DFT results

Formula & Space group & Case & Theory & Remark & Result & experiment \\
\hline
VLiTe2 & P-6m2 & - & r2SCAN & - & density of states within about 0.4 eV of the Fermi level 0.596 states/eV per atom; energy relative to the P63/mmc order 123.4 meV/atom & - \\
Ba3Cr2O8 & R-3m & - & MS-PBEl & doubtful: the cell's symmetry or starting geometry may have kept it from a lower structure & density of states within about 0.4 eV of the Fermi level 0.397 states/eV per atom; spin polarisation near the Fermi level 100 %; largest spin moment on one atom 0.942 μB & - \\
CoMoNb & Cm & I4mm order & vdW-DF3-opt1 & - & density of states within about 0.4 eV of the Fermi level 0.956 states/eV per atom & - \\
NiPt2Ta3 & P2_1/m & - & PBEsol & - & density of states within about 0.4 eV of the Fermi level 0.837 states/eV per atom; shear modulus (Hill average) 47.61 GPa; Young's modulus (Hill average) 133.8 GPa; Poisson's ratio (Hill average) 0.405; longitudinal speed of sound in a polycrystal 4.162 km/s; transverse speed of sound in a polycrystal 1.661 km/s & - \\
Pt6CoCr & P4mm & -2% biaxial strain in the (001) plane & r2SCAN & - & density of states within about 0.4 eV of the Fermi level 0.978 states/eV per atom; largest spin moment on one atom 3.215 μB; mean in-plane stress, positive in tension -7.516 GPa & - \\
TiVRh & P2/c & +3% biaxial strain in the (001) plane & r2SCAN+SOC & - & density of states within about 0.4 eV of the Fermi level 1.018 states/eV per atom & - \\
ZnAu6Sc & C2/m & C2/m order & r2SCAN & - & density of states within about 0.4 eV of the Fermi level 0.433 states/eV per atom & - \\
Ga8Te3Se & Amm2 & - & HSE06 & - & density of states within about 0.4 eV of the Fermi level 0.239 states/eV per atom & - \\
Cr2Sc2Pb3As2O5 & I4/mmm & - & r2SCAN & - & density of states within about 0.4 eV of the Fermi level 0.266 states/eV per atom; largest spin moment on one atom 3.278 μB & - \\
AgFe3Ti8 & P4/mmm & - & r2SCAN & - & density of states within about 0.4 eV of the Fermi level 0.881 states/eV per atom & - \\
NiPtSi2 & Pm & +1.6% biaxial strain in the (001) plane & r2SCAN & - & density of states within about 0.4 eV of the Fermi level 0.262 states/eV per atom; energy relative to the unstrained cell 6.090 meV/atom; mean in-plane stress, positive in tension 4.460 GPa & - \\
C4N5Te3 & P-1 & at 4.5 GPa & r2SCAN+D3(BJ) & - & density of states within about 0.4 eV of the Fermi level 0.191 states/eV per atom & - \\
Zn2Ni4Ti3Hf3 & I4mm & I4mm order with 78% unlike pairs & OFR2 & - & density of states within about 0.4 eV of the Fermi level 1.139 states/eV per atom & - \\
Mg4YLaCa2Si4 & C2/m & - & r2SCAN & - & density of states within about 0.4 eV of the Fermi level 0.332 states/eV per atom & - \\
As2NbTe3 & P-3m1 & - & LDA & - & density of states within about 0.4 eV of the Fermi level 0.514 states/eV per atom & - \\
PtTaTe5 & Cmcm & +1.5% biaxial strain in the (010) plane & LDA & - & density of states within about 0.4 eV of the Fermi level 0.317 states/eV per atom & - \\
SnCo3Fe2 & P-3m1 & on the lattice of Fe2Co3Ga & r2SCAN & - & density of states within about 0.4 eV of the Fermi level 0.517 states/eV per atom; spin polarisation near the Fermi level -47.52 %; largest spin moment on one atom 3.047 μB & - \\
MoTaSSe3 & P-3m1 & at 8 GPa & rVV10 & - & density of states within about 0.4 eV of the Fermi level 0.366 states/eV per atom; shear modulus (Hill average) 44.51 GPa; Young's modulus (Hill average) 115.9 GPa; elastic constant C11 201.3 GPa; elastic constant C12 72.97 GPa; elastic constant C13 45.41 GPa & - \\
NiCo6Fe2La3 & R-3m & - & PBEsol & - & density of states within about 0.4 eV of the Fermi level 1.265 states/eV per atom; spin polarisation near the Fermi level -25.67 %; largest spin moment on one atom 2.103 μB & - \\
PdTiGe & Pnma & - & revTPSS & - & density of states within about 0.4 eV of the Fermi level 0.455 states/eV per atom & - \\
NbSe2 & P63/mmc & -1% biaxial strain in the (0001) plane & r2SCAN+D3(BJ) & - & density of states within about 0.4 eV of the Fermi level 0.587 states/eV per atom; energy relative to the unstrained cell 2.357 meV/atom; mean in-plane stress, positive in tension -1.764 GPa & - \\
In3AlRh2Cu2Fe4Hf4 & Fmm2 & - & r2SCAN & - & density of states within about 0.4 eV of the Fermi level 0.640 states/eV per atom; spin polarisation near the Fermi level -9.89 %; largest spin moment on one atom 2.164 μB & - \\
Sc3RhCo2 & I4/mmm & I4/mmm order with 67% unlike pairs & r2SCAN & doubtful: the cells may be in different spin or electronic states, so their differences needn't come from the stated change & density of states within about 0.4 eV of the Fermi level 0.394 states/eV per atom & - \\
Fe2RuBa3S9 & P-3m1 & - & OFR2 & - & density of states within about 0.4 eV of the Fermi level 0.730 states/eV per atom; spin polarisation near the Fermi level -32.15 %; largest spin moment on one atom 2.897 μB & - \\
Pb6Ba & Cmcm & - & LDA & - & density of states within about 0.4 eV of the Fermi level 0.472 states/eV per atom & - \\
In7NAs3Bi3 & R3m & - & vdW-DF3-opt1 & - & density of states within about 0.4 eV of the Fermi level 0.188 states/eV per atom & - \\
CuAgPdO4 & Imma & - & SOGGA & - & density of states within about 0.4 eV of the Fermi level 0.481 states/eV per atom & - \\
CsPdAu3C6N6 & P312 & - & vdW-DF2 & doubtful: the average over energy may be far from the value at the Fermi level itself, and can even change the other way & density of states within about 0.4 eV of the Fermi level 0.330 states/eV per atom & - \\
SnCu6O8 & Fm-3m & at 1.5 GPa & MGGAC & - & density of states within about 0.4 eV of the Fermi level 0.433 states/eV per atom & - \\
Hf2Mg2SbAs & Cmcm & +0.5% biaxial strain in the (001) plane & r2SCAN-L & - & density of states within about 0.4 eV of the Fermi level 0.425 states/eV per atom & - \\
Pb3SnHg2Te6 & P3m1 & - & AM05 & - & density of states within about 0.4 eV of the Fermi level 0.265 states/eV per atom & - \\
manganese aluminum boride MAB phase & - & spins parallel & OFR2 & - & density of states within about 0.4 eV of the Fermi level 0.508 states/eV per atom; spin polarisation near the Fermi level 18.35 %; largest spin moment on one atom 0.371 μB & Mn2AlB2 (Cmmm): ordered moment 0.71 μB (for Mn, 1.6 K, neutron powder diffraction) \\